{"formula": "AgGaSTe", "sg": "Cc, #9", "xc": "HSE06 hybrid DFT", "formation energy from the elements [eV per atom]": -0.49}
{"formula": "In3S4", "sg": "I41/amd, #141", "case": "Ga incorporated on the In sublattice (Ga_In) (6-fold site), substituted fraction x = 1/12", "xc": "HSE06 hybrid DFT", "remark": "doubtful: it includes the strain energy of another functional's geometry", "substitution energy [eV]": 0.07}
{"formula": "Mg4HgSeTe4", "sg": "Imm2", "xc": "r2SCAN meta-GGA", "K_0 [GPa]": 39}
{"formula": "BaYBi", "sg": "I4/mmm, #139", "xc": "r2SCAN meta-GGA", "near-Fermi-level density of states (DOS, window half-width ≈ 0.2 eV) [states/eV per atom]": 1.304}
{"formula": "Al2Te3", "sg": "Cc", "case": "(010) surface, 19.0 Å film", "measured": "bulk Al2Te3 (hexagonal, P63mc): band gap = 2.2 eV", "xc": "HSE06 hybrid DFT", "calculated direct band gap [eV]": 2.045}
{"formula": "Ca2CrNbO6(010) surface", "sg": "P21/c, #14", "case": "8.2 Å thin film", "xc": "HSE06 hybrid DFT", "remark": "not the ground state", "electron affinity (EA) [eV]": 3.02}
{"formula": "GaAl3PAs3", "sg": "Amm2", "case": "In substituting for Al (next to 4 As), 1 in 18", "xc": "r2SCAN meta-GGA", "substitution energy [eV]": 0.72}
{"formula": "Pu2O3", "sg": "P-3m1", "case": "neutral O vacancy (4-fold site), 30-atom cell", "xc": "HSE06 hybrid DFT", "total spin moment m_s of the cell [Bohr magnetons]": 62, "max. atomic spin moment m_s [Bohr magnetons]": 4.428}
{"formula": "HfTiPt2Se8", "sg": "C2, #5", "xc": "DFT (PBEsol)", "remark": "doubtful: the gap is so narrow that the bands may be inverted", "electron effective mass [m₀]": 0.40}
{"formula": "MnFe2Al3", "case": "(101) film, t_film ≈ 8 Å, surface ∥ parent {310}_cubic", "xc": "r2SCAN meta-GGA", "remark": "doubtful", "magnetic moment per atom [μ_B/atom]": 0.67}
{"formula": "gallium(II) sulfide", "sg": "R-3m, #166", "measured": "GaS (3-layer polytype, R-3m): band gap = 2.55 eV (film, room-temperature photoluminescence)", "xc": "rSCAN", "calculated widest gap in the density of states around E_F [eV]": 1.984, "calculated E_LUMO − E_HOMO [eV]": 1.984}
{"formula": "Hf2NbAl", "sg": "Cmcm", "case": "(010) surface, 4.9 Å film", "xc": "HSE06 hybrid DFT", "remark": "doubtful: it includes the strain energy of another functional's geometry", "surface energy per unit area [J/m2]": 2.12}